Computed values

HSE06 gives BaH4O2I2 (C2/c) a theoretical max. energy gap near E_F of 4.781 eV and a theoretical occupied-unoccupied gap of 4.781 eV.

rSCAN predicts that lutetium vanadate (C2/c) has a theoretical max. energy gap near E_F of 2.849 eV and a theoretical occupied-unoccupied gap of 2.849 eV. In experiments on LuVO4 (I41/amd), the band gap is 3.76 eV (optical absorption).

evGW0@r2SCAN gives a neutral Mg-on-Zn antisite in MgZn2Te3 (I-4m2) (30-atom cell) a theoretical max. energy gap near E_F of 2.975 eV and a theoretical occupied-unoccupied gap of 2.975 eV.

B3PW91 predicts that Ba2NCl (R-3m) has a theoretical max. energy gap near E_F of 2.376 eV and a theoretical occupied-unoccupied gap of 2.376 eV.

HSE06 gives selenium-site arsenic (As_Se) (site 1 of 7) in Cd5Zn2Se7 (Cm) (1 in 21) a theoretical max. energy gap near E_F of 1.115 eV and a theoretical occupied-unoccupied gap of 0.000 eV.

r²SCAN predicts that molybdenum-site vanadium (site 2 of 2) in Ca3MoO6 (R-3) (1 in 4) has a theoretical max. energy gap near E_F of 2.395 eV and a theoretical occupied-unoccupied gap of 0.170 eV.

MGGAC predicts that wurtzite-stannite CZGS (Pmn21) has a theoretical max. energy gap near E_F of 1.308 eV and a theoretical occupied-unoccupied gap of 1.308 eV. In experiments on it, the band gap is 2.25 eV (wurtz-stannite, direct).

PBEsol gives arsenic-site germanium (Ge_As) (site 1 of 4) in CdAl4As4Se (R3m) (1 in 16) (remark: doubtful: the moment doesn't fit the electron count, so bands are partly filled on this k-mesh) a theoretical max. energy gap near E_F of 0.889 eV and a theoretical occupied-unoccupied gap of 0.000 eV.

HSE06 predicts that the neutral copper interstitial (Cu_i) in Cs2Rb2OBr2 (I4/mmm) (35-atom cell) has a theoretical max. energy gap near E_F of 2.015 eV and a theoretical occupied-unoccupied gap of 0.000 eV.

PBEsol predicts that a neutral vacancy on the potassium sublattice (V_K) in Rb2KAt3 (P-3m1) (24-atom cell) (remark: doubtful: the moment doesn't fit the electron count, so bands are partly filled on this k-mesh) has a theoretical max. energy gap near E_F of 2.971 eV and a theoretical occupied-unoccupied gap of 0.000 eV.

r²SCAN gives Ge substituting for Al (site 1 of 3) in GaAl3Sb4 (Cc) (1 in 12) a theoretical max. energy gap near E_F of 0.578 eV and a theoretical occupied-unoccupied gap of 0.000 eV.

LDA predicts that a neutral Mg vacancy (site 2 of 2) in Mg2Zn6S7Se (Cm) (32-atom cell) (remark: doubtful: the moment doesn't fit the electron count, so bands are partly filled on this k-mesh) has a theoretical max. energy gap near E_F of 1.685 eV and a theoretical occupied-unoccupied gap of 0.000 eV.

r²SCAN predicts that a neutral vacancy on the barium sublattice (V_Ba) in Cs2BaI4 (C2/m) (28-atom cell) has a theoretical max. energy gap near E_F of 2.454 eV and a theoretical occupied-unoccupied gap of 1.213 eV.

TASK predicts that aluminum-site nickel (Ni_Al) in delafossite silver aluminum oxide (R-3m) (25% Ni) has a theoretical max. energy gap near E_F of 0.965 eV and a theoretical occupied-unoccupied gap of 0.000 eV. Experiment gives undoped AgAlO2 (R-3m) an optical gap of 3.6 eV (powder, diffuse reflectance).

PBEsol gives silicon-site bismuth (Bi_Si) in AlSiCN (P3m1) (1 in 18) a theoretical max. energy gap near E_F of 1.959 eV and a theoretical occupied-unoccupied gap of 0.022 eV.

r²SCAN predicts that a sheet of InGeS3 has a theoretical max. energy gap near E_F of 1.163 eV and a theoretical occupied-unoccupied gap of 1.163 eV.

r²SCAN predicts that Ge substituting for Si in Cu2ZnSiS4 (Pc) (1 in 4) has a theoretical max. energy gap near E_F of 1.670 eV and a theoretical occupied-unoccupied gap of 1.670 eV. Experiment gives undoped Cu2ZnSiS4 (α, orthorhombic) a band gap of 3.04 eV.

r2SCAN+rVV10 predicts that Cr substituting for Cu in MgCu2SiS4 (Pmn21) (1 in 8) has a theoretical max. energy gap near E_F of 1.275 eV and a theoretical occupied-unoccupied gap of 1.275 eV. Experimentally, undoped MgCu2SiS4 (Pmn21) has a band gap of 3.2 eV (powder, UV/Vis/NIR diffuse reflectance).

HSE06 gives magnesium-site sodium (Na_Mg) in magnesia (1 in 16) a theoretical max. energy gap near E_F of 6.425 eV and a theoretical occupied-unoccupied gap of 0.000 eV. In the lab, undoped MgO (Fm-3m) shows a band gap of 7.77 eV (reflectance).

rVV10 predicts that bismuth-site phosphorus (P_Bi) (site 2 of 2) in GeBi4Te7 (P-3m1) (1 in 12) has a theoretical max. energy gap near E_F of 0.342 eV and a theoretical occupied-unoccupied gap of 0.342 eV. Measurements on undoped GeBi4Te7 (P-3m1) find a band gap of 0.22 eV (0 K, intrinsic conductivity against temperature).

LDA predicts that Zn substituting for Al (site 2 of 3) in In2Al3P5 (Cm) (1 in 9) has a theoretical max. energy gap near E_F of 1.445 eV and a theoretical occupied-unoccupied gap of 0.000 eV.

r²SCAN predicts that a neutral vacancy on the cadmium sublattice (V_Cd) (site 6 of 6) in ordered Cd0.75Hg0.25S (P1) (32-atom cell) has a theoretical max. energy gap near E_F of 1.234 eV and a theoretical occupied-unoccupied gap of 0.000 eV.

HSE06 gives ordered In0.125Ga0.375Al0.5P (R3m) a theoretical max. energy gap near E_F of 1.879 eV and a theoretical occupied-unoccupied gap of 1.879 eV.

HSE06 predicts that ordered CaSe0.25Te0.75 (Cmmm) has a theoretical max. energy gap near E_F of 2.328 eV and a theoretical occupied-unoccupied gap of 2.328 eV.

HISS predicts that tellurium-site selenium (Se_Te) (3-fold site) in KHTe (P1) (16.7% Se) has a theoretical max. energy gap near E_F of 1.372 eV and a theoretical occupied-unoccupied gap of 1.372 eV.

B3LYP predicts that a neutral vacancy on the platinum sublattice (V_Pt) in Sr2PtH4 (I4/mmm) (35-atom cell) has a theoretical max. energy gap near E_F of 2.691 eV and a theoretical occupied-unoccupied gap of 2.691 eV.

HSE06 predicts that C substituting for As (site 5 of 5) in In8PAs7 (Pmm2) (1 in 14) has a theoretical max. energy gap near E_F of 0.443 eV and a theoretical occupied-unoccupied gap of 0.000 eV.

WC gives cubic cesium manganese trichloride a theoretical max. energy gap near E_F of 2.551 eV and a theoretical occupied-unoccupied gap of 2.551 eV.

HISS gives TiVO4 (P21/m) (remark: doubtful) a theoretical max. energy gap near E_F of 4.016 eV.

r²SCAN predicts that titanium-site silicon (Si_Ti) in rhombohedral barium titanium oxide (7.14% Si) has a theoretical max. energy gap near E_F of 2.817 eV and a theoretical occupied-unoccupied gap of 2.817 eV. Experimentally, undoped BaTiO3 (tetragonal, P4mm) has a band gap of 3.3 eV.

GW (G0W0 from r2SCAN) gives a neutral Te vacancy (next to 6 Pb) in SrPb2Te3 (P-3m1) (24-atom cell) a theoretical max. energy gap near E_F of 1.389 eV and a theoretical occupied-unoccupied gap of 1.389 eV.

HSE06 gives SrTa2O6 (P4/mmm) a theoretical max. energy gap near E_F of 3.632 eV and a theoretical occupied-unoccupied gap of 3.632 eV. As measured, SrTa2O6 (phase not stated) has a band gap of 4.4 eV (powder).